WSSe [P-3m1] was studied in GFN1-xTB (tight binding), where its volume equals 18 Å³/atom.
monoclinic CdSnSi2O6 [C2/c] was studied in SevenNet-0 (machine-learned potential), where its volume equals 13 Å³/atom.
Within PW91, orthorhombic Si2CN4 [Aea2] (+2.4% biaxial strain in the (001) plane) is found to have a volume of 14 Å³/atom.
zinc-blende InSb [F-43m] (+2% uniaxial strain along [110]) was studied in rSCAN, where its volume equals 35 Å³/atom. Measurements on unstrained InSb (F-43m) find a volume of 34.12 Å³/atom (diffraction).
tetragonal Cu3Cd3P4 [P-42m] (at 8 GPa) was studied in PET-OMAD-S (machine-learned potential), where its volume equals 17 Å³/atom.
cubic Cr2ZnO4 [Fd-3m] (+1.2% biaxial strain in the (001) plane) was studied in MACE-MPA-0 (machine-learned potential) (remark: not the ground state), where its volume equals 11 Å³/atom. In the lab, unstrained Cr2ZnO4 (Fd-3m) shows a volume of 10.32 Å³/atom (298 K, diffraction).
orthorhombic ordered AlP0.5As0.25Sb0.25 [Pmm2] (at 8 GPa) was studied in LDA+SOC, where its volume equals 21 Å³/atom.
trigonal CuNa2Cl3 [P-3m1] (at 12 GPa) was studied in PET-MAD-S 1.6 (machine-learned potential), where its volume equals 16 Å³/atom.
monoclinic La4B2N5 [C2/m] was studied in GGA-PBE, where its volume equals 15 Å³/atom.
trigonal Ge2BiGaTe5 [P3m1] was studied in DFT-LDA, where its volume equals 27 Å³/atom.
trigonal ordered Sn0.375Si0.125Ge0.5 [P3m1] (-1% biaxial strain in the (11-20) plane) was studied in GFN1-xTB (tight binding), where its volume equals 27 Å³/atom.
hexagonal PtCu [P-6m2] was studied in EAM (force field), where its volume equals 13 Å³/atom.
Within PET-OMat-S (machine-learned potential), SnWO5 [Amm2] is found to have a volume of 15 Å³/atom.
Within GGA-PBEsol, orthorhombic Mo2WTaP4 [Amm2] (-1% biaxial strain in the (001) plane) is found to have a volume of 14 Å³/atom.
tetragonal NaCsSe [P4/nmm] was studied in GGA-PBEsol, where its volume equals 33 Å³/atom. In the lab, it shows a volume of 33.56 Å³/atom (diffraction).
Within GGA-PBEsol, wurtzite GaP [P6_3mc] is found to have a volume of 20 Å³/atom. As measured, GaP (F-43m) has a volume of 20.24 Å³/atom (diffraction).